{"compound": "Mg2CdSe2S", "space_group": "No. 36", "method": "r2SCAN", "ΔEf [eV atom⁻¹]": -1.27}
{"compound": "HfTiO4", "space_group": "No. 13", "method": "PBE", "ΔEf [eV atom⁻¹]": -3.28, "experiment": "HfTiO4 (orthorhombic alpha-PbO2 type, disordered, Pbcn): formation enthalpy = -2034 kJ/mol (powder, 298 K, oxide-melt solution calorimetry with tabulated oxide enthalpies)"}
{"compound": "GeBiSbTe4", "space_group": "No. 160", "system": "2D form, 1 layer", "method": "r²SCAN+rVV10", "remark": "doubtful: it includes the strain energy of another functional's geometry", "ΔEf [eV atom⁻¹]": -0.09}
{"compound": "γ-InSe", "method": "r²SCAN+D3(BJ)", "remark": "doubtful: it includes the strain energy of another functional's geometry", "ΔEf [eV atom⁻¹]": -0.67, "experiment": "formation enthalpy = -118 kJ/mol (at 298 K)"}
{"compound": "ZrV2O6H2", "space_group": "P-3m1", "method": "PBE+D3(BJ)", "ΔEf [eV atom⁻¹]": -1.95}
{"compound": "Sn4Se3STe4", "system": "2D form", "method": "PBE", "ΔEf [eV atom⁻¹]": -0.20}
{"compound": "BiSb3Se6", "space_group": "No. 160", "method": "vdW-DF-C09", "remark": "doubtful: it includes the strain energy of another functional's geometry", "ΔEf [eV atom⁻¹]": -0.32}
{"compound": "Hg5Se2Te3", "space_group": "Imm2", "method": "revPBE+D3", "remark": "doubtful: it includes the strain energy of another functional's geometry", "ΔEf [eV atom⁻¹]": -0.12}